Computed values

Q: What does r²SCAN give for hexagonal Ca2IrO4 in No. 189 (remark: the magnetic order is undecided)?
A: The magnetic moment is 0.05 μB per atom.

Task: estimate the a hydrogen-like model (on r2SCAN+rVV10's band mass) result for the point defect Na_i in tetragonal Ag3Ga2InSe6 in No. 82 (remark: a hydrogen-like estimate).
Answer: defect's donor level, below the conduction-band bottom 0.01 eV and defect's deepest level, from the nearer band edge 0.01 eV

Task: estimate the HSE06+D3 result for rhombohedral P2S6Sn in No. 146.
Answer: calculated least direct gap 2.44 eV, calculated band gap with spin-orbit coupling 2.30 eV, density 3.20 g/cm³ and energy above competing phases -44 meV/atom
As measured, it has a band gap of 2.3 eV (layered rhombohedral R3, single crystal, UV-Vis-NIR transmission).

Task: estimate the r²SCAN result for monoclinic MoNb5 (40-1) in No. 12.
Answer: surface energy 2.45 J/m²

Q: What does r2SCAN+U give for rhombohedral FeO12P3SnTi in No. 161?
A: The largest atomic moment is 3.98 μB, the magnetisation is 0.00 T and the lead of parallel spins over the best other order is -17.1 meV per magnetic atom.

Task: estimate the r²SCAN result for orthorhombic InSr in No. 43.
Answer: density 4.89 g/cm³, energy above competing phases -29 meV/atom, cohesive energy 2.66 eV/atom and states at Fermi level 0.17 per eV per atom

Q: What does HSE give for pyroxene CaGe2O6Zn?
A: The calculated least direct gap is 4.65 eV.

Q: What does r²SCAN give for tetragonal Fe5Pt3 (001) in No. 123?
A: The surface energy is 2.29 J/m².

Task: estimate the r²SCAN result for bixbyite-type N2OZr2 in No. 73.
Answer: volume 13.0 Å³ per atom

Q: What does r²SCAN give for orthorhombic CoNiY (031) in No. 74?
A: The work function is 3.30 eV.

Task: estimate the DFT-LDA result for alpha-AlC2Ti3.
Answer: volume 12.1 Å³ per atom

Task: estimate the r²SCAN result for monoclinic HgNO3 (012) in No. 4.
Answer: surface energy 0.16 J/m²

Q: What does r2SCAN+rVV10 give for monoclinic Br5Li2Tl (40-1) in No. 8 (remark: may be polar)?
A: The surface energy is 0.18 J/m².

Task: estimate the HSE06, as a correction to r2SCAN+rVV10 result for orthorhombic CaSiSr (010) in No. 62.
Answer: ionisation energy by HSE06 3.18 eV and electron affinity by HSE06 2.35 eV

Task: estimate the r²SCAN result for cubic Ca7F16La (100) in No. 225.
Answer: surface energy 0.62 J/m²

Task: estimate the r²SCAN result for orthorhombic Na2PdS2 (011) in No. 36 (remark: may be polar).
Answer: surface energy 0.55 J/m²